{"formula": "InGaAl2Sb2As2", "sg": "P2, No. 3", "case": "SL with (m, n) = (1, 1)", "xc": "r2SCAN meta-GGA", "average volume per atom [A^3/atom]": 22.1}
{"formula": "gamma-MoC", "sg": "P-6m2", "xc": "WC", "electronic density of states near the Fermi level (within about 0.4 eV) [states/eV per atom]": 0.236}
{"formula": "FeRuSi4", "sg": "Pmma", "case": "2 + 2 superlattice", "xc": "SCAN", "electronic density of states near the Fermi level (within about 0.4 eV) [states/eV per atom]": 0.319}
{"formula": "Pd5Sn", "sg": "Cmmm, No. 65", "xc": "DFT-LDA", "electronic density of states near the Fermi level (within about 0.4 eV) [states/eV per atom]": 0.740}
{"formula": "CrB-type YGe", "xc": "PET-MAD-S 1.6 (machine-learned potential)", "average volume per atom [A^3/atom]": 22.9}
{"formula": "ceria (CeO2)", "sg": "Fm-3m", "xc": "optB88-vdW+U", "theoretical E_gap [eV]": 2.21, "measured": "band gap 3.19 eV"}
{"formula": "RbAgCdSe2", "sg": "I-4m2, No. 119", "xc": "DFT (PBEsol)", "electron band mass [m_0]": 0.12}
{"formula": "M'-type YTaO4", "xc": "HSE06 hybrid DFT", "heat of formation [eV atom⁻¹]": -3.45, "measured": "formation enthalpy -2067 kJ/mol (M' monoclinic, powder, 298 K, oxide melt solution calorimetry with literature oxide enthalpies)"}
{"formula": "Ag4Si2TeSSe4", "sg": "Pmc2_1, No. 26", "case": "SL with (m, n) = (2, 2)", "xc": "B3PW91", "optical absorption threshold at 10 per micron [eV]": 3.082, "reflectance at 589 nm [%]": 23.45, "refractive index at a wavelength of 589 nm": 2.878, "absorption index k at 589 nm": 0.008, "refractive index at a wavelength of 193 nm": 2.222, "absorption index k at 193 nm": 1.597}
{"formula": "AlInSe2", "sg": "Pmmn, No. 59", "case": "SL with (m, n) = (2, 2)", "xc": "MS-B86bl", "average volume per atom [A^3/atom]": 25.4}
{"formula": "HfTiBr6", "sg": "P-31m, No. 162", "xc": "r2SCAN+D3(BJ)", "average volume per atom [A^3/atom]": 29.3}
{"formula": "CaMgGeSiN4", "sg": "P1, No. 1", "case": "SL with (m, n) = (2, 2)", "xc": "revTPSS", "hole conductivity effective mass (directional harmonic mean) [m_0]": 1.479}
{"formula": "TaWAs2", "sg": "P2_1/c, No. 14", "case": "SL with (m, n) = (2, 2)", "xc": "HSE06 hybrid DFT", "heat of formation [eV atom⁻¹]": -0.34}
{"formula": "MnCoSi", "sg": "Pnma, No. 62", "xc": "DFT-LDA", "electronic density of states near the Fermi level (within about 0.4 eV) [states/eV per atom]": 0.835, "spin polarization near the Fermi level [%]": -10.60, "maximum local spin moment [μ_B]": 2.611, "measured": "ordered moment 2.6 μB (TiNiSi type, for Mn)"}
{"formula": "Cs2RuI6", "sg": "Fm-3m, No. 225", "xc": "r2SCAN meta-GGA", "electronic density of states near the Fermi level (within about 0.4 eV) [states/eV per atom]": 0.571, "spin polarization near the Fermi level [%]": -76.98, "maximum local spin moment [μ_B]": 1.415}
{"formula": "Sr6Sn2O", "sg": "P-3m1, No. 164", "xc": "MACE-MPA-0 (machine-learned potential)", "elastic constant C44 [GPa]": 13.06, "maximum zone-centre phonon frequency ω_max of the modelled cell [1/cm]": 215.2, "νH": 0.235, "vL (polycrystal) [km/s]": 3.469, "shear sound speed (polycrystalline) [km/s]": 2.041, "θD from the mean sound velocity [K]": 212.8}
{"formula": "Al2PSb", "sg": "R-3m, No. 166", "xc": "DFT (PBEsol)", "electronic density of states near the Fermi level (within about 0.4 eV) [states/eV per atom]": 0.362}
{"formula": "Er2BiSe", "sg": "R-3m, No. 166", "xc": "DFT (PBEsol)", "magnetic moment per atom [μ_B/atom]": 1.24}
{"formula": "ScNiGa", "sg": "Imma, No. 74", "xc": "DFT (PBEsol)", "electronic density of states near the Fermi level (within about 0.4 eV) [states/eV per atom]": 0.729, "modulus of rigidity (Hill average) [GPa]": 69.69, "Young's modulus (Voigt–Reuss–Hill average) [GPa]": 177.1, "maximum zone-centre phonon frequency ω_max of the modelled cell [1/cm]": 314.8, "νH": 0.271, "vL (polycrystal) [km/s]": 5.842}
{"formula": "LaAgIn3", "sg": "I4mm, No. 107", "xc": "PET-OMAD-S (machine-learned potential)", "heat of formation [eV atom⁻¹]": -0.36}
{"formula": "Co2LiGe", "sg": "Fm-3m, No. 225", "xc": "DFT (PBEsol)", "remark": "doubtful: the average over energy may be far from the value at the Fermi level itself, and can even change the other way", "electronic density of states near the Fermi level (within about 0.4 eV) [states/eV per atom]": 0.852}
{"formula": "CrW3", "sg": "Immm, No. 71", "xc": "RPA@r2SCAN", "heat of formation [eV atom⁻¹]": 0.07}
{"formula": "BaSrMg2Co2Ga4", "sg": "P4/mmm, No. 123", "case": "SL with (m, n) = (1, 1)", "xc": "HSE06 hybrid DFT", "remark": "doubtful: it includes the strain energy of another functional's geometry", "heat of formation [eV atom⁻¹]": -0.16}
{"formula": "half-Heusler YbPdSb", "xc": "HSE06 hybrid DFT", "average volume per atom [A^3/atom]": 24.4, "measured": "volume 22.42 Å³/atom (diffraction)"}